DFT results

| Crystal | Space group | System | experiment | Method | Result |
|---|---|---|---|---|---|
| Mn3Rh2Al3 | P-6m2 | - | - | PBE | enthalpy of formation -0.33 eV atom⁻¹ |
| Ga5Al2N7 | R-3m | - | - | RPBE | electron band mass 0.30 m0 |
| PbSn4S5 | I4/mmm | - | - | PBEsol | enthalpy of formation -0.49 eV atom⁻¹ |
| HfSn2S4Se2 | - | sheet, -2.4% biaxial strain in its plane | - | PBE | mean NN distance 2.581 angstrom; vertical distance between the top and bottom atoms 3.282 angstrom; shortest Se–neighbor distance in the first coordination shell 2.665 angstrom; distance from Se to its farthest first-shell neighbor 2.753 angstrom |
| rock-salt YP | Fm-3m | - | - | LDA | density of states within about 0.2 eV of the Fermi energy 0.120 states/eV per atom |
| W2Mo2S5Se3 | - | sheet, +3.6% uniaxial strain in its plane, at right angles to a shortest lattice vector | - | HSE06@PBE | calculated VBM–CBM gap 1.85 eV |
| Ru4IrNi3 | Fmm2 | -2% biaxial strain in the (010) plane | - | PET-OMat-S (machine-learned potential) | volume 12.6 Å^3/atom |
| BC2N | Pmm2 | +4.5% uniaxial strain along [010] | - | GW (G₀W₀@PBE) | calculated lowest direct bandgap 2.567 eV |
| InGa4AlP6 | P3m1 | - | - | PBE | electron band mass 0.19 m0 |
| Sc4InN5 | I4/m | -2.4% biaxial strain in the (100) plane | - | HSE03 | calculated VBM–CBM gap 1.83 eV |
| ZrTi | Pm-3m | at 5 GPa | - | LDA | density of states within about 0.2 eV of the Fermi energy 1.975 states/eV per atom; avg. Fermi velocity vF 3.302 10⁵ m/s |
| TaNbW2 | P2/m | - | - | PBEsol | volume 16.5 Å^3/atom |
| CsCl-type ZrRh | - | - | volume = 17.89 Å³/atom (diffraction) | PBE | volume 17.9 Å^3/atom |
| Li2Br3 | R-3c | at 6 GPa | - | PBEsol | density of states within about 0.2 eV of the Fermi energy 0.880 states/eV per atom |
| Nb4C3Hf | P6_3/mmc | - | - | PBEsol | enthalpy of formation -0.54 eV atom⁻¹ |
| TaWSe4 | - | sheet | - | PBEsol | a-axis length 3.353 angstrom; b 5.813 angstrom; mean NN distance 2.541 angstrom; vertical distance between the top and bottom atoms 3.381 angstrom; shortest W–neighbor distance in the first coordination shell 2.533 angstrom; distance from W to its farthest first-shell neighbor 2.543 angstrom |
| InGa2AlAs4 | Cm | - | - | PBE | enthalpy of formation -0.33 eV atom⁻¹ |
| ScInN2 | R-3m | - | - | PET-OMAD-S+D3(BJ) (machine-learned potential) | C44 108.1 GPa; ν_VRH 0.245; polycrystalline longitudinal elastic wave velocity vl 7.306 km/s; vt (polycrystal) 4.244 km/s; Debye characteristic temperature from elastic data 619.9 K |
| Al4ZrC4 | P-3m1 | -2% uniaxial strain along [1-100] | - | PET-MAD-S 1.6 (machine-learned potential) | volume 11.7 Å^3/atom |
| ZrRuB | P-62m | - | - | PBE | density of states within about 0.2 eV of the Fermi energy 0.265 states/eV per atom |
| Ga5InSb6 | P3m1 | - | - | r2SCAN | volume 29.9 Å^3/atom |
| TlFeO3 | R-3c | spins alternating (0001) planes | - | PBE | magnetization M 0.00 μ_B/atom |
| Hf3TiO8 | P-4m2 | - | - | r2SCAN | calculated VBM–CBM gap 2.65 eV |
| barium triselenide | P-42_1m | +2.25% biaxial strain in the (001) plane | - | r2SCAN | energy difference ΔE with respect to the unstrained lattice 6.484 meV/atom; mean in-plane stress σ∥ (positive = tensile) 1.600 GPa |